Calculated properties

crystal & space group & case & experiment & theory & remark & result \\
\hline
indium titanate (In2TiO5) & Cmcm, no. 63 & neutral Ti interstitial, 32-site supercell, all Δμ = 0 relative to the elemental phases & - & TM & doubtful: it includes the strain energy of another functional's geometry & formation enthalpy -0.22 eV \\
SnSbTe3 & P21/m, no. 11 & free-standing 2D crystal, number of layers: 2 & - & r²SCAN+SOC & - & E_vac − EF 4.91 eV \\
La2IrRh3Ga4 & P-4m2, no. 115 & neutral N interstitial defect, cell size N_atoms = 30 & - & HSE & - & DOS near EF (about ±0.4 eV) 0.350 states/eV per atom \\
Heusler TiCo2Al & Fm-3m, no. 225 & - & ordered moment = 0.35 μB (for Co) & LDA & - & DOS near EF (about ±0.4 eV) 0.607 states/eV per atom; spin polarization near EF 34.45 %; highest spin magnetic moment among all atomic sites 0.558 μ_B \\
ordered HgSe0.375S0.125Te0.5 & C2, no. 5 & - & - & MACE-MPA-0 (machine-learned potential) & - & average volume per atom 33.5 Å³ per atom \\
SrScAgTe2Se & Cmc21, no. 36 & - & - & GGA-PBEsol & - & hole effective mass mh* harmonically averaged over directions 0.280 m0; median optical transition energy E_med 3.161 eV; mixing energy relative to SrScAgTe3 and SrScAgSe3 in the Cmcm structure 13.15 meV/atom \\
Ca2ZrSnPN3 & Pm, no. 6 & - & - & GAM & - & average volume per atom 16.5 Å³ per atom \\
La2Pd3CuAl4 & P-4m2, no. 115 & Ni substitutional on Pd (4-fold site), 1 of 12 replaced & - & r²SCAN & - & DOS near EF (about ±0.4 eV) 0.678 states/eV per atom \\
Sr2Au4Ga3Ge & C222, no. 21 & In substitutional on Ga (4-fold site), 1 of 9 replaced & - & GGA-PBEsol & doubtful: it relaxed to a cell whose proportions differ from the given one's by over 8% & substitutional energy 0.20 eV \\
Ti4Ru5Al & P4/mmm, no. 123 & - & - & PET-MAD-S 1.6 (machine-learned potential) & - & single-crystal elastic constant C44 69.97 GPa; Poisson's ratio (Hill) 0.258 \\
ordered Si0.75Ge0.25S2 & I-42m, no. 121 & - & - & rev-vdW-DF2 & - & hole effective mass mh* harmonically averaged over directions 0.948 m0; Voigt–Reuss–Hill shear modulus 19.87 GPa; Hill-averaged Young's modulus 50.15 GPa; max. Γ phonon freq. (computed cell) 615.2 cm^-1; mixing energy relative to GeS2 and SiS2 in the P42/nmc structure 0.003 meV/atom; Poisson's ratio (Hill) 0.262 \\
TiAl2Br8 & C2/c, no. 15 & Si substitutional on Al, 1 of 8 replaced & - & HSE06+D3(BJ) & - & calculated energy gap between occupied and unoccupied states 1.551 eV; total magnetic moment per cell 7 μ_B; highest spin magnetic moment among all atomic sites 1.640 μ_B \\
Sr2Au4InGa3 & P-4m2 & neutral Au vacancy (site 1 of 3), 30-atom cell & - & mBEEF & - & DOS near EF (about ±0.4 eV) 0.439 states/eV per atom \\
ordered Ta0.5Nb0.5 & Fd-3m, no. 227 & Ti substitutional on Nb, 1 of 16 replaced & - & r²SCAN & - & DOS near EF (about ±0.4 eV) 1.363 states/eV per atom \\
BaZnCO3F2 & P63/m, no. 176 & H substitutional on F, 1 of 12 replaced & - & r²SCAN & - & cell parameter a 4.865 Å; lattice constant c 9.748 Å; ⟨dNN⟩ at the dopant site 1.628 Å; relative change in volume per atom -0.146 % \\
Rh4NiAuGa2 & P4/mmm, no. 123 & Al substitutional on Ga (next to 4 Ni and 8 Rh), 1 of 8 replaced & - & r²SCAN & - & DOS near EF (about ±0.4 eV) 0.803 states/eV per atom; spin polarization near EF -14.88 %; total magnetic moment per cell 8.643 μ_B; highest spin magnetic moment among all atomic sites 1.000 μ_B \\
Y3CuO & Cmcm, no. 63 & - & - & GGA-PBEsol & - & formation enthalpy -1.31 eV/atom \\
L12 NbRu3 & Pm-3m, no. 221 & Pb substitutional on Nb, 1 of 8 replaced & - & rev-vdW-DF2 & doubtful: it includes the strain energy of another functional's geometry & substitutional energy 2.76 eV \\
Fe5Ga & C2/m & (100) surface, 13.8 Å film & - & GGA-PBEsol & - & E_vac − EF 4.23 eV \\
LiVN2 & I-42d, no. 122 & neutral Li vacancy defect, 40-site supercell, all Δμ = 0 relative to the elemental phases & - & r²SCAN+rVV10 & - & formation enthalpy 4.49 eV \\
Co2AgAl & P3m1, no. 156 & - & - & HSE & - & DOS near EF (about ±0.2 eV) 0.179 states/eV per atom; spin polarization near EF -9.49 %; highest spin magnetic moment among all atomic sites 2.312 μ_B \\
cubic K3Bi & Fm-3m & neutral Cu interstitial, 32-atom cell & - & r²SCAN & - & maximum displacement of a host atom from its unrelaxed position 0.696 Å \\
MgRh4ZnGa2 & P4/mmm & neutral Ga vacancy (site 2 of 2), 32-atom cell, from the pure elements & - & GGA-PBEsol & - & formation enthalpy 4.45 eV \\
Pb2Sn2Te3Se & Cm & - & - & HSE & doubtful: it includes the strain energy of another functional's geometry & mixing energy relative to PbSnSe2 and PbSnTe2 in the P21/m structure 36.59 meV/atom \\
calcium metagermanate perovskite (001) surface & Pnma, no. 62 & 10.5 Å thin film & - & HSE & - & calculated band gap 3.22 eV \\
Sr2RuH6 & Fm-3m & - & - & PET-OMAD-S (machine-learned potential) & - & formation enthalpy -0.64 eV/atom \\
YCu2Si2 & I4/mmm & (100) surface, 7.9 Å film & - & OFR2 & - & DOS near EF (about ±0.2 eV) 0.432 states/eV per atom \\
CdZn2S3 (10-10) surface & P31m, no. 157 & 17.5 Å thin film & - & BLYP+D3 & - & calculated band gap 2.09 eV \\
Ba2AuO2Cl & R-3m, no. 166 & neutral Au vacancy defect, 42-site supercell, all Δμ = 0 relative to the elemental phases & - & MACE-MPA-0 (machine-learned potential) & - & formation enthalpy 0.83 eV \\
Cu2CrS4 & P-42m, no. 111 & - & - & rVV10 & - & average volume per atom 20.5 Å³ per atom \\
YWN2 (001) surface & Pnma, no. 62 & 15.6 Å thin film & - & BEEF-vdW & doubtful: it includes the strain energy of another functional's geometry & surface energy per unit area 2.27 J/m2 \\
antiperovskite Ti3InN & - & Zr substitutional on Ti, with 16.7% zirconium & - & r²SCAN & - & relative change in volume per atom 4.602 % \\